| crystal | space group | case | functional | remark | result | measured |
|---|---|---|---|---|---|---|
| Ta3CrRu4 | No. 229 | - | PBEsol | - | net spin moment 0.49 μB/atom | - |
| RbKAuBi | No. 11 | - | BEEF-vdW | - | Voigt–Reuss–Hill shear modulus 5.81 GPa; Hill-averaged Young's modulus 15.23 GPa; Poisson's ratio (Hill) 0.312; polycrystalline longitudinal elastic wave velocity vl 1.978 km/s; isotropic aggregate VS 1.035 km/s | - |
| SrCaO2 | No. 166 | - | r2SCANh | - | theoretical Eg 4.71 eV | - |
| InNiF6 | No. 148 | -1.5% uniaxial strain along [0001] | PBEsol | doubtful | V/N 12.6 A^3/atom | - |
| C54-titanium disilicide | - | +1% biaxial strain in the (010) plane | PBEsol | - | intrinsic resistivity at 300 K 11.5 uOhm cm | unstrained TiSi2 (C54, Fddd): resistivity 15 μΩ cm (approximate) |
| Cs2PbF2Cl2 | No. 139 | - | SevenNet-l3i5 (machine-learned potential) | - | V/N 31.4 A^3/atom | - |
| Pt3Ag2 | P-3m1 | - | PBEsol | - | ρph(300 K) in the ab plane 7.032 uOhm cm; phonon-limited resistivity along the c axis at room temperature 14.05 uOhm cm; λ 0.288; 300 K electron mean free path 9.712 nm | - |
| Ag3TlTiS4 | No. 215 | - | PET-OMat-S (machine-learned potential) | - | polycrystalline longitudinal elastic wave velocity vl 3.002 km/s; isotropic aggregate VS 1.192 km/s; Debye temperature from elastic constants 134.9 K | - |
| Ba2Au | No. 164 | +3% shear strain between [11-20] and [0001] | r2SCAN | - | mean nearest-neighbour (NN) spacing 3.262 angstrom; shortest bond length from Au to its first coordination sphere 3.262 angstrom; maximum distance from Au to its first-shell neighbors 3.276 angstrom | - |
| FrTl2TaO4 | I-42m | - | LDA | - | enthalpy of formation -1.97 eV per atom | - |
| In5NAs4 | No. 44 | - | GFN1-xTB (tight binding) | - | V/N 24.9 A^3/atom | - |
| Mg2Hg2Se3Te | No. 160 | -1% biaxial strain in the (11-20) plane | MACE-MPA-0 (machine-learned potential) | - | lowest zone-centre optic mode frequency (negative when imaginary) 20.07 cm-1 | - |
| Pt3Si | Pm-3m | - | SCAN | - | V/N 14.1 A^3/atom | - |
| Mn2As7P | No. 1 | - | PBEsol | - | V/N 17.2 A^3/atom | - |
| SrHOCl | No. 186 | - | r2SCAN+D3(BJ) | without LO-TO splitting | highest-frequency Γ mode without LO–TO splitting 3774 cm-1 | - |
| Si4C3Ge | No. 215 | at 3 GPa | MS1 | - | V/N 12.5 A^3/atom | - |
| Ti2CuAl3 | No. 166 | +2.25% biaxial strain in the (11-20) plane | r2SCAN | - | lowest zone-centre optic mode frequency (negative when imaginary) 119.0 cm-1 | - |
| ZrRuTe | No. 216 | - | PET-OMat-S (machine-learned potential) | - | polycrystalline longitudinal elastic wave velocity vl 4.991 km/s; isotropic aggregate VS 2.849 km/s; Debye temperature from elastic constants 341.6 K | - |
| VAu | No. 129 | on the lattice of TiAu | HSE06 | - | net spin moment 0.93 μB/atom | - |
| K2Bi2O5 | No. 1 | - | WC | doubtful | reciprocal of the direction-averaged inverse hole effective mass 3.344 mₑ | - |
| zinc selenide | No. 160 | +1% biaxial strain in the (0001) plane | r2SCAN | - | V/N 23.1 A^3/atom | unstrained ZnSe (F-43m): volume 22.76 Å³/atom (diffraction) |
| beryllium oxide | No. 136 | +2% biaxial strain in the (110) plane, other dimensions held | r2SCAN | - | mean nearest-neighbour (NN) spacing 1.640 angstrom; shortest bond length from O to its first coordination sphere 1.635 angstrom; maximum distance from O to its first-shell neighbors 1.694 angstrom | - |
| MgGa4O7 | No. 15 | - | PBEsol | - | isotropic aggregate VS 3.054 km/s; Debye temperature from elastic constants 441.9 K | - |
| Pd6Au2CdAg3 | I4mm | - | PBEsol | - | enthalpy of formation -0.12 eV per atom | - |
| InAlGa2TeSe3 | Cm | +1.6% biaxial strain in the (100) plane, other dimensions held | LDA | doubtful: the k-points may have missed a band edge, or a crossing of bands | theoretical Eg 0.41 eV | - |
| Cd4HgZnS6 | No. 156 | - | TASK | - | reciprocal of the direction-averaged inverse hole effective mass 0.502 mₑ | - |
| BaSr2AlO | No. 123 | - | r2SCAN | - | V/N 29.3 A^3/atom | - |
| Pb3Nb2O8 | No. 166 | - | vdW-DF2 | - | electron effective mass 1.80 mₑ | - |
| Ge5S2Te3 | No. 8 | - | PBEsol | - | theoretical Eg 0.45 eV | - |
| strontium disulfide | No. 140 | at 4.5 GPa | HSE06 | - | theoretical Eg 2.34 eV | SrS2 (C2/c): band gap 2.47 eV (nanostructure, diffuse reflectance) |
| Ta2WC2Si | No. 107 | - | MS0 | - | V/N 13.3 A^3/atom | - |
| Y3Tl3S3TeSe2 | No. 8 | - | MACE-MPA-0 (machine-learned potential) | - | V/N 29.4 A^3/atom | - |